Calculated properties

Calculations on CaRhSn in Pnma, No. 62 with r2SCAN yield a volume of 22.0 Å³/atom.
Calculations on AgZnInSe3 in Cm, No. 8 with r2SCAN+rVV10 yield a volume of 25.8 Å³/atom.
Calculations on Hg8Cd7PdO16 in P21/c, No. 14 with HSE06 yield a volume of 16.5 Å³/atom.
In experiments on C (P63/mmc), the volume is 8.82 Å³/atom (diffraction). Calculations on graphite (carbon) in P63/mmc, No. 194 with r2SCAN+D4 yield a volume of 8.8 Å³/atom.
With r2SCAN+rVV10, we obtain for BeV2Si21O48 in C2, No. 5 a volume of 12.4 Å³/atom.
Calculations on CdPoO3 in R-3 with r2SCAN yield a volume of 14.6 Å³/atom.
Calculations on NbNF in P4/mmm with r2SCAN+rVV10 yield a volume of 12.1 Å³/atom.
With PBEsol, we obtain for BaHfZrOs3PtAl2 in Pmmn, No. 59 a volume of 19.1 Å³/atom.
Calculations on La2HfO5 in Pnma with HSE06 yield a volume of 16.3 Å³/atom.
Calculations on Li6Ca3MgP2N8 in P1, No. 1 with r2SCAN yield a volume of 10.8 Å³/atom.
Calculations on Sr3Au2Zn3 in Cmcm, No. 63 with r2SCAN+rVV10 yield a volume of 26.1 Å³/atom.
Calculations on Sr23HgZr4O32 in Cmmm, No. 65 (spin-unpolarized) with PBE0 yield a volume of 17.2 Å³/atom.
Calculations on RhSiTe in P21/c with r2SCAN+rVV10 yield a volume of 19.1 Å³/atom.
Experimentally, W3C15As2O15 (P-1) has a volume of 17.04 Å³/atom (diffraction). With r2SCAN+rVV10, we obtain for W3C15As2O15 in P-1, No. 2 a volume of 16.1 Å³/atom.
Calculations on NaW3C2N2 in R3m, No. 160 with r2SCAN yield a volume of 10.7 Å³/atom.
With HSEsol, we obtain for Sb2SiO5 in P21 a volume of 16.4 Å³/atom.